{"compound": "TaNbO5", "space_group": "P2/m", "method": "DFT (PBEsol)", "unit-cell edge length a [Å]": 5.669, "b-axis lattice constant [Å]": 3.560, "c-axis lattice parameter [Å]": 12.04, "mass per unit volume [g/cc]": 4.838, "nearest-neighbor distance averaged over all atoms [Å]": 1.857, "cell angle beta (conventional cell) [degrees]": 90.06}
{"compound": "Ti2NbN3", "space_group": "#164", "method": "DFT (PBEsol)", "unit-cell edge length a [Å]": 3.003, "c-axis lattice parameter [Å]": 7.449, "mass per unit volume [g/cc]": 6.582, "nearest-neighbor distance averaged over all atoms [Å]": 2.115, "shortest interatomic contact [Å]": 2.098}
{"compound": "W2Mo2S7Te", "space_group": "#156", "method": "r2SCAN+D3(BJ)", "unit-cell edge length a [Å]": 3.209, "c-axis lattice parameter [Å]": 25.20}
{"compound": "LiSr3IrO6", "space_group": "#167", "method": "DFT (PBEsol)", "unit-cell edge length a [Å]": 9.566, "c-axis lattice parameter [Å]": 11.07, "mass per unit volume [g/cc]": 6.338, "nearest-neighbor distance averaged over all atoms [Å]": 2.130, "average bond length from Li to its 6 closest atoms [Å]": 2.243}
{"compound": "HfC", "space_group": "P63mc", "system": "B substituting for C (site 2 of 2), 1 in 16", "method": "DFT (PBE)", "unit-cell edge length a [Å]": 3.824, "c-axis lattice parameter [Å]": 9.498, "average distance from the impurity site to the 4 nearest atoms [Å]": 2.286, "relative variation of the volume per atom [%]": -4.409}
{"compound": "FeB-type lanthanum monosilicide", "space_group": "#62", "system": "In at the Si position (In_Si), 6.25% In-doped", "method": "DFT-LDA", "unit-cell edge length a [Å]": 8.323, "b-axis lattice constant [Å]": 3.970, "c-axis lattice parameter [Å]": 5.972, "average distance from the impurity site to the 2 nearest atoms [Å]": 2.674, "relative variation of the volume per atom [%]": 1.521}
{"compound": "LaPd2Ge2", "space_group": "#139", "experiment": "a = 4.338, c = 10.063 Å (CeAl2Ga2 type)", "method": "DFT (PBE)", "unit-cell edge length a [Å]": 4.410, "c-axis lattice parameter [Å]": 10.20, "mass per unit volume [g/cc]": 8.326, "nearest-neighbor distance averaged over all atoms [Å]": 2.708, "shortest interatomic contact [Å]": 2.536}
{"compound": "ZrSSe", "space_group": "Imma", "system": "Te substituting for Se, 1 in 8", "method": "r2SCAN meta-GGA", "unit-cell edge length a [Å]": 7.496, "b-axis lattice constant [Å]": 7.735, "c-axis lattice parameter [Å]": 10.60, "average distance from the impurity site to the 3 nearest atoms [Å]": 2.907, "relative variation of the volume per atom [%]": 1.440}
{"compound": "HfSnSi2O8", "space_group": "I-4m2", "method": "DFT (PBEsol)", "unit-cell edge length a [Å]": 6.541, "c-axis lattice parameter [Å]": 6.014, "mass per unit volume [g/cc]": 6.213, "nearest-neighbor distance averaged over all atoms [Å]": 1.713, "average bond length from Si to its 4 closest atoms [Å]": 1.636}
{"compound": "LiGaO2", "space_group": "Pna21", "experiment": "a = 5.395, b = 6.367, c = 5.005 Å (diffraction, on the paper's own axes), density = 4.175 g/cm³ (orthorhombic)", "method": "DFT (PBEsol)", "unit-cell edge length a [Å]": 5.401, "b-axis lattice constant [Å]": 6.370, "c-axis lattice parameter [Å]": 5.016, "mass per unit volume [g/cc]": 4.182, "nearest-neighbor distance averaged over all atoms [Å]": 1.879, "average bond length from O to its 4 closest atoms [Å]": 1.916}
{"compound": "bismuth oxyselenide", "space_group": "#69", "method": "DFT (PBEsol)", "unit-cell edge length a [Å]": 5.475, "b-axis lattice constant [Å]": 5.481, "c-axis lattice parameter [Å]": 12.15, "mass per unit volume [g/cc]": 9.633, "nearest-neighbor distance averaged over all atoms [Å]": 2.503, "average bond length from Bi to its 4 closest atoms [Å]": 2.314}
{"compound": "InVO3", "space_group": "#155", "system": "F at the O position (F_O) (2-fold site), 16.7% F-doped", "method": "DFT (PBE)", "unit-cell edge length a [Å]": 5.452, "c-axis lattice parameter [Å]": 14.16, "average distance from the impurity site to the 2 nearest atoms [Å]": 2.157, "relative variation of the volume per atom [%]": 4.934}
{"compound": "Hf2GeSiO8", "space_group": "#119", "method": "DFT (PBE)", "unit-cell edge length a [Å]": 6.674, "c-axis lattice parameter [Å]": 6.150, "mass per unit volume [g/cc]": 7.100, "nearest-neighbor distance averaged over all atoms [Å]": 1.772, "average bond length from Ge to its 4 closest atoms [Å]": 1.753}
{"compound": "KBiS2", "space_group": "R-3m", "experiment": "a = 4.13, c = 22.095 Å (293 K, synchrotron powder diffraction)", "method": "r2SCAN meta-GGA", "unit-cell edge length a [Å]": 4.127, "c-axis lattice parameter [Å]": 22.19}
{"compound": "TiMoRh3Co3", "space_group": "P4mm", "method": "DFT (PBEsol)", "unit-cell edge length a [Å]": 3.688, "c-axis lattice parameter [Å]": 7.323}
{"compound": "CdZnSSe", "space_group": "#25", "system": "Al at the Cd position (Al_Cd), 1 out of 8", "method": "DFT (PBEsol)", "unit-cell edge length a [Å]": 4.015, "b-axis lattice constant [Å]": 4.050, "c-axis lattice parameter [Å]": 5.744, "average distance from the impurity site to the 4 nearest atoms [Å]": 2.370, "relative variation of the volume per atom [%]": -0.018}
{"compound": "WMoS3Se", "space_group": "#156", "system": "Bi at the Mo position (Bi_Mo), 11.1% Bi-doped", "method": "PBE+D3(BJ)", "unit-cell edge length a [Å]": 3.232, "c-axis lattice parameter [Å]": 12.13, "average distance from the impurity site to the 6 nearest atoms [Å]": 2.653, "relative variation of the volume per atom [%]": 2.222}
{"compound": "Ba2TiPbO6", "space_group": "#225", "method": "DFT (PBEsol)", "unit-cell edge length a [Å]": 8.241}
{"compound": "pentascandium octachloride", "space_group": "#12", "method": "PBE+D3(BJ)", "unit-cell edge length a [Å]": 18.25, "b-axis lattice constant [Å]": 3.528, "c-axis lattice parameter [Å]": 12.95, "mass per unit volume [g/cc]": 2.809, "nearest-neighbor distance averaged over all atoms [Å]": 2.515, "cell angle beta (conventional cell) [degrees]": 133.8}
{"compound": "hafnium titanate", "space_group": "#11", "experiment": "HfTiO4 (Pbcn): density = 7.21 g/cm³", "method": "DFT (PBE)", "unit-cell edge length a [Å]": 6.103, "b-axis lattice constant [Å]": 3.637, "c-axis lattice parameter [Å]": 6.915, "mass per unit volume [g/cc]": 6.762, "nearest-neighbor distance averaged over all atoms [Å]": 1.911, "cell angle beta (conventional cell) [degrees]": 111.7}
{"compound": "Li2NbBiO6", "space_group": "#148", "method": "DFT (PBEsol)", "unit-cell edge length a [Å]": 5.210, "c-axis lattice parameter [Å]": 14.31}
{"compound": "In2GaAs3", "space_group": "I-4m2", "method": "DFT-LDA", "unit-cell edge length a [Å]": 4.160, "c-axis lattice parameter [Å]": 17.72, "mass per unit volume [g/cc]": 5.676, "nearest-neighbor distance averaged over all atoms [Å]": 2.530, "shortest interatomic contact [Å]": 2.469}
{"compound": "LaY4N5", "space_group": "R-3m", "system": "O substituting for N (site 2 of 3), 1 in 15", "method": "DFT (PBE)", "unit-cell edge length a [Å]": 3.511, "c-axis lattice parameter [Å]": 43.34, "average distance from the impurity site to the 6 nearest atoms [Å]": 2.513, "relative variation of the volume per atom [%]": -0.474}
{"compound": "3R-MoTe2", "space_group": "R3m", "experiment": "MoTe2 (P63/mmc): density = 7780 kg/m³", "method": "rVV10", "unit-cell edge length a [Å]": 3.605, "c-axis lattice parameter [Å]": 21.32, "mass per unit volume [g/cc]": 7.293, "nearest-neighbor distance averaged over all atoms [Å]": 2.765, "mean interlayer distance [Å]": 7.106}
{"compound": "ScInN2", "space_group": "R-3m", "method": "r2SCAN meta-GGA", "unit-cell edge length a [Å]": 3.258, "c-axis lattice parameter [Å]": 15.66, "mass per unit volume [g/cc]": 6.499, "nearest-neighbor distance averaged over all atoms [Å]": 2.273, "shortest interatomic contact [Å]": 2.256}
{"compound": "manganese sulfide", "space_group": "#166", "method": "r2SCAN meta-GGA", "unit-cell edge length a [Å]": 3.661, "c-axis lattice parameter [Å]": 8.916}
{"compound": "InGaAlP3", "space_group": "#5", "system": "Ge at the Ga position (Ge_Ga) (site 1 of 2), 1 out of 6", "method": "DFT (PBEsol)", "unit-cell edge length a [Å]": 5.604, "b-axis lattice constant [Å]": 16.76, "c-axis lattice parameter [Å]": 5.605, "average distance from the impurity site to the 4 nearest atoms [Å]": 2.401, "relative variation of the volume per atom [%]": 0.354}
{"compound": "silicon carbide", "space_group": "#36", "system": "+2% biaxial strain in the (11-20) plane", "method": "DFT (PBEsol)", "unit-cell edge length a [Å]": 3.068, "b-axis lattice constant [Å]": 5.441, "c-axis lattice parameter [Å]": 10.28}
{"compound": "Hf2TeSe3", "space_group": "#164", "system": "Nb at the Hf position (Nb_Hf) (next to 4 Se and 2 Te), 8.33% Nb-doped", "method": "r2SCAN+D3(BJ)", "unit-cell edge length a [Å]": 7.541, "c-axis lattice parameter [Å]": 6.422, "average distance from the impurity site to the 6 nearest atoms [Å]": 2.691, "relative variation of the volume per atom [%]": -1.403}
{"compound": "PZT 50/50", "space_group": "#107", "system": "Sb at the Pb position (Sb_Pb), 1 out of 8", "method": "DFT (PBE)", "unit-cell edge length a [Å]": 5.716, "c-axis lattice parameter [Å]": 8.642, "average distance from the impurity site to the 4 nearest atoms [Å]": 2.156, "relative variation of the volume per atom [%]": -0.947}
{"compound": "HgZnTe2", "space_group": "#186", "method": "r2SCAN meta-GGA", "unit-cell edge length a [Å]": 4.478, "c-axis lattice parameter [Å]": 14.71}
{"compound": "BaSrF2Cl2", "space_group": "#74", "method": "DFT (PBE)", "unit-cell edge length a [Å]": 6.081, "b-axis lattice constant [Å]": 6.123, "c-axis lattice parameter [Å]": 14.36}